With HSE06 hybrid DFT, we obtain for Ba5CaC12O12N12 (P-1) a computed band gap of 5.95 eV.

With LDA against the same structure, we obtain for Na3PO4 (sodium orthophosphate) (Pmn21, orthorhombic) (compare: structure) an energy in LDA above the lower structure in its try's report of 11 meV per atom.

Calculations on Li3MgAu2In2 (P-4m2) with r2SCAN, from the optical spectrum yield a plasma energy of the free electrons of 7.19 eV.

Calculations on Al3CuLa3Ge2 (P-62m, hexagonal) with DFT (PBEsol) yield a computed band gap of 0.00 eV.

Calculations on wurtzite boron monophosphide with r2SCAN meta-GGA yield a rise of pressure for each kelvin at fixed volume and 300 K by r2SCAN of 1.51 MPa/K.

Calculations on ZnIr (C2/m, monoclinic) (element: Zn) with PET-OMAD, harmonic (on a structure that the potential relaxed and DFT didn't) yield a lowest optical phonon at Γ (negative if imaginary) by a learned potential of 94 cm⁻¹, a highest phonon at Γ without the LO shift by a learned potential of 240 cm⁻¹, a lowest phonon among the waves that double the cell (negative if imaginary) by a learned potential of 59 cm⁻¹, a most imaginary phonon (negative, or 0 if there is none) by a learned potential of 0 cm⁻¹, a top of the phonon spectrum by a learned potential of 240 cm⁻¹ and a mean phonon frequency by a learned potential of 150 cm⁻¹.

Calculations on BaLiSb (P63/mmc, hexagonal) with r2SCAN+rVV10 yield a computed least direct gap of 1.22 eV.

Calculations on BaZnOS (Cmcm) with r2SCAN meta-GGA yield a volume of 19.5 Å³/atom. In experiments on BaZnOS (Cmcm), the volume is 19.47 Å³/atom (240 K, diffraction).

Calculations on MnCoCa2O6 (R-3, rhombohedral) with r2SCAN+U yield a formation energy of -2.19 eV/atom.

With r2SCAN meta-GGA, we obtain for AgBiSnS3 (Pmn21) a density of 5.34 g/cm³, an energy above competing phases of 61 meV/atom and a cohesive energy of 3.20 eV/atom.

Calculations on Ta2BC (Cmcm, orthorhombic) with r2SCAN meta-GGA yield a volume of 11.3 Å³/atom.

Calculations on Na13C4F12 (P4/mmm, tetragonal) with r2SCAN meta-GGA yield a computed band gap of 2.77 eV.

Calculations on LaSrBr5 (P21/c, monoclinic) (temperature: 300) with Boltzmann equation in r2SCAN yield a mean lattice thermal conductivity in r2SCAN at 300 K of 0.56 W/(m K), a lattice thermal conductivity in its worst direction at 300 K by the Boltzmann equation in r2SCAN of 0.51 W/(m K), a ratio of the best direction's lattice thermal conductivity to the worst's at 300 K by the Boltzmann equation in r2SCAN of 1.21, a mean width of the phonons, as a share of their frequency, at 300 K by the Boltzmann equation in r2SCAN of 5.5 % and a share of the lattice thermal conductivity that is tunnelling between modes at 300 K by the Boltzmann equation in r2SCAN of 46 %.

With r2SCAN meta-GGA, we obtain for RhThSb (P63mc, hexagonal) a volume of 23.8 Å³/atom.

Calculations on NiHf2 (I4/mcm, tetragonal) with r2SCAN meta-GGA yield a net magnetic moment of 0.00 μB/atom.

With r2SCAN, averaged at 300 K, we obtain for anti-Ruddlesden–Popper Ba4As2O a mean hole mass of 0.48 mₑ.

Calculations on Ta3Pb2KO10 (P4/mmm, tetragonal) with r2SCAN meta-GGA yield a density-of-states mass of the electrons of 0.89 mₑ, an electron mass in the lightest direction of 0.30 mₑ, an electrons' distance to the next band at their edge of 0.22 eV, a density-of-states mass of the holes of 1.85 mₑ, a hole mass in the lightest direction of 0.51 mₑ and a holes' distance to the next band at their edge of 0.16 eV.

Calculations on Th3BeAs2O4 (I-4m2, tetragonal) (temperature: 300) with Boltzmann equation in PET-MAD, on a structure that the potential relaxed and DFT didn't yield a share of the lattice thermal conductivity that is tunnelling between modes at 300 K by the Boltzmann equation in a learned potential of 3 %, a share of the heat-carrying phonons' scattering that is by four-phonon collisions at 300 K by the Boltzmann equation in a learned potential of 4 % and a free path beyond which half of the heat is carried at 300 K by the Boltzmann equation in a learned potential of 26.5 nm.

Calculations on Sn2CuPd (P-3m1, trigonal) with PBEsol, harmonic yield a lowest optical phonon at Γ (negative if imaginary) by PBEsol of 119 cm⁻¹, a highest phonon at Γ without the LO shift by PBEsol of 223 cm⁻¹, a lowest phonon among the waves that double the cell (negative if imaginary) by PBEsol of 45 cm⁻¹, a most imaginary phonon (negative, or 0 if there is none) by PBEsol of 0 cm⁻¹, a top of the phonon spectrum by PBEsol of 234 cm⁻¹ and a mean phonon frequency by PBEsol of 128 cm⁻¹.

With HSE06 hybrid DFT, we obtain for orthorhombic arsenic anhydride a computed band gap of 3.94 eV.

Calculations on Cs2Mo3O9(TeO3) (P63) with r2SCAN meta-GGA yield a net magnetic moment of 0.00 μB/atom.

Calculations on Na2ZnBr4 (I-42m) with r2SCAN+rVV10 yield a density of 3.07 g/cm³, an energy above competing phases of 76 meV/atom and a cohesive energy of 2.80 eV/atom.

With r2SCAN meta-GGA, we obtain for Al2Mo3C (P4132, cubic) a formation energy of -0.20 eV/atom.

Calculations on SnCsS3 (P-1, triclinic) with HSE06 hybrid DFT yield a computed least direct gap of 2.87 eV. Experiment gives it a band gap of 2.44 eV (triclinic).